LaY7Cr8Te8O48 (P-1, triclinic) by r²SCAN+U → mass density 5.51 g/cc, formation energy ΔE_cp relative to the most competing phases 3 meV per atom
Rb2MgSnTe4 (I-42m) by DFT-r2SCAN → calculated VBM–CBM gap 1.40 eV
CsUF6 (R-3) by DFT-HSE06 → calculated VBM–CBM gap 4.33 eV
SrIr (Cmcm, orthorhombic) by DFT-r2SCAN → calculated VBM–CBM gap 0.00 eV
Ca2Pd2Cd(001) (Immm, orthorhombic) by DFT-r2SCAN → r2SCAN E_ads(N2, molecular) -0.20 eV
CdZnS2 (P-4m2, tetragonal), substitutional lithium on the zinc site (Li(Zn)) by r²SCAN, against HSE06's band edges → donor level below the CBM 2.28 eV, ionization energy of the deepest defect level, measured from the nearer band edge 0.26 eV, dopant acceptor level above the VBM 0.26 eV
Zn(C4H6N2)(HPO3) (P2_12_12_1, orthorhombic) by r²SCAN+rVV10 → volume per atom 9.8 A^3/atom; vs measured: volume = 10.21 Å³/atom (100 K, diffraction)
Bi2MgO6 (P4_2/mnm, tetragonal) by r²SCANh → calculated VBM–CBM gap 0.97 eV; vs measured: optical gap = 1.8 eV (diffuse reflectance)
Ba2In7Ge (P-4m2, tetragonal) by DFT-r2SCAN → mass density 6.44 g/cc, formation energy ΔE_cp relative to the most competing phases 24 meV per atom, cohesive energy E_c 2.95 eV per atom, total DOS at the Fermi energy 0.26 per eV per atom
Mg9Si5 (P6_3/m, hexagonal), silver at an interstitial site (Ag(i)) by the study of a defect (r²SCAN, against HSE06's band edges) → ΔE_f of the defect at midgap under optimal growth conditions for its formation 1.12 eV, midgap interstitial formation energy E_form relative to the elemental phase 1.00 eV
Ti2Mn4Al3 (I4/mmm, tetragonal) by DFT-r2SCAN → maximum local magnetic moment 3.28 Bohr magnetons, J_s 0.00 T, Fermi-level spin polarization magnitude 0.00 %, energy by which FM order is favored over the best competing order -69 meV per magnetic atom
TaNbSe (P4/nmm, tetragonal) by DFT-r2SCAN → elongation of the equilibrium crystal shape 1, ECS flatness 15.87, surface area fraction of the dominant form on the equilibrium crystal shape 89 %, equilibrium crystal shape (ECS) sphericity Ψ 0.34
SrTi2O5 (Pnma) by the study of doping limits (r²SCAN, against HSE06's band edges) → depth of the n-type pinning level below the bottom of the conduction band -0.14 eV, Fermi-level limit for hole doping, measured upward from the top of the valence band 1.57 eV
Ga(NO2)(NO3)4 (I-4) by r²SCAN+rVV10 → mass density 2.51 g/cc, formation energy ΔE_cp relative to the most competing phases 6 meV per atom, cohesive energy E_c 3.80 eV per atom
GaAl2N3 (Cmc2_1, orthorhombic) by DFT-HSE06 → calculated direct gap E_g^dir 4.78 eV; vs measured: GaAl2N3 (alloy, P63mc): band gap = 4.87 eV (film, optical transmittance and reflectance)
Cs4SBr2 (I4_1/amd, tetragonal) by r²SCAN+rVV10 → net magnetic moment μ 0.00 Bohr magnetons per atom
CuInI4(001) (I-4, tetragonal) by r²SCAN+rVV10 → surface energy per unit area 0.24 J m⁻²
InAlTe2 (I4/mcm, tetragonal), neutral vacant indium site (Va(In)), In-rich by r²SCAN+rVV10 → defect formation enthalpy ΔH_f 0.20 eV
2H-WSe2 (P6_3/mmc, hexagonal), vacant tungsten site (Va(W)) by the study of a defect in HSE06 (with r²SCAN+rVV10's lattice and size correction) → defect acceptor ionization energy E_A − E_V calculated with HSE06 0.52 eV, HSE06 trap depth of the deepest defect level, relative to the nearest band edge 0.52 eV
Au4In3Sn2Sb (P3m1, trigonal) by r²SCAN+rVV10 → elongation of the equilibrium crystal shape 1.03, ECS flatness 1, surface area fraction of the dominant form on the equilibrium crystal shape 22 %, weighted surface energy of the Wulff shape 0.802 J m⁻², formation energy of a 5 nm nanoparticle -0.020 eV per atom, equilibrium crystal shape (ECS) sphericity Ψ 0.98
BaTaO2N(201) (P4/mmm, tetragonal) by band alignment in G0W0 (on r²SCAN's bands) → ionization energy (G0W0) 4.74 eV, G0W0 electron affinity 3.19 eV
Ca2Bi2Se5 (P-3m1), neutral Se vacancy, Se-rich by HSE06+D3 → defect formation enthalpy ΔH_f 2.32 eV
Ti2ZnN MAX phase by DFT-r2SCAN → volume per atom 13.0 A^3/atom
V6Ni16Si7 (Fm-3m), (110) surface by DFT-r2SCAN → surface energy per unit area 2.24 J m⁻²